Calculated properties

Crystal; Symmetry; System; experiment; Functional; Remark; Volume [Å³/atom]
Na2Nb2O3S3; R3; -; -; r2SCAN meta-GGA; -; 16.6
ordered ZnSe0.75S0.25; P-43m; -; -; PET-OMat-S (machine-learned potential); -; 22.7
Ca3In2As4; Pnnm; -1.5% biaxial strain in the (010) plane; -; MACE-MPA-0 (machine-learned potential); -; 26.1
Bi2SbTe3; P-3m1; -; -; DFT-LDA; -; 30.7
NbAl2; I4/mmm; at 3 GPa; -; r2SCAN meta-GGA; -; 15.9
ordered Sn0.5Ge0.5Se0.5Te0.5; Pm; -; -; rev-vdW-DF2; -; 27.8
RuAl2; I4/mmm; -; -; r2SCAN meta-GGA; -; 13.8
LiCo5O8; Pmna; -; -; PBE+U; -; 9.4
L10 FeNi; P4/mmm; -; volume = 11.49 Å³/atom (diffraction); DFT (PBEsol); -; 10.8
Ge7Si; Amm2; -; -; r2SCAN meta-GGA; -; 22.5
H2MnFeO4; Pmc2_1; at 2 GPa; -; r2SCAN meta-GGA; -; 8.3
PdNi3Si4; Pm; -; -; GFN1-xTB (tight binding); doubtful: it relaxed to a cell whose proportions differ from the given one's by over 8%; 14.4
KCoO2; Cmme; +2% biaxial strain in the (001) plane; unstrained KCoO2 (P4/nmm): volume = 14.36 Å³/atom (diffraction); PET-OMat-S+D3(BJ) (machine-learned potential); -; 14.8
SnSi2; I-4m2; -; -; MACE-MPA-0 (machine-learned potential); -; 25.0
ordered LiCl0.75Br0.25; Cmmm; -3% uniaxial strain along [100]; -; DFT (PBE); -; 17.7
rhombohedral LaAlO3; R-3c; -; volume = 11.05 Å³/atom (diffraction); DFT (PBEsol); -; 10.8
Hf2ZrSe6; P-3m1; -3% biaxial strain in the (0001) plane; -; PET-OMAD-S+D3(BJ) (machine-learned potential); -; 21.5
Co5PdNi4; P3m1; -; -; SevenNet-0 (machine-learned potential); -; 11.4
ordered Hg0.2Zn0.8Se0.8Te0.2; Imm2; +1.2% biaxial strain in the (001) plane; -; PET-OMAD-S (machine-learned potential); -; 24.9
Na3Hg; Fm-3m; at 4.5 GPa; -; DFT (PBEsol); -; 22.4
ordered AlP0.5As0.5; R3m; -2.4% biaxial strain in the (11-20) plane; -; PET-OMAD-S+D3(BJ) (machine-learned potential); -; 20.4
SnC3Si; R3m; at 4 GPa; -; DFT-LDA; -; 11.3
Mg5Zn2O7; I4/mmm; -2.4% uniaxial strain along [001]; -; SevenNet-l3i5 (machine-learned potential); -; 9.7
ordered Ga0.6Al0.4N; I-4m2; +1% uniaxial strain along [100]; -; PET-MAD-S 1.6 (machine-learned potential); -; 11.1
NbO2 (niobium dioxide); Fm-3m; at 6 GPa; NbO2 (I41/a) at ambient pressure: volume = 11.69 Å³/atom (diffraction); r2SCAN meta-GGA; -; 10.0
TlSe (thallium monoselenide); P6_3/mmc; started as NiAs type; TlSe (I4/mcm): volume = 28.02 Å³/atom (diffraction); r2SCAN meta-GGA; -; 27.5
GaSb3SeTe5; Pm; -; -; vdW-DF-C09; -; 30.4
NiAg; Pm-3m; -; -; DFT (PBE); -; 14.4
Ge4N4SO; Cm; -; -; SevenNet-0+D3(BJ) (machine-learned potential); -; 14.5
B20 cobalt monogermanide; P2_13; at 2 GPa; -; DFT-LDA; -; 11.6
Cd4S3Se; R3m; +2% biaxial strain in the (0001) plane; -; DFT (PBE); -; 27.6
SbI3 (antimony triiodide); P6_3; -; SbI3 (R-3): volume = 42.20 Å³/atom (diffraction); DFT-LDA; -; 38.2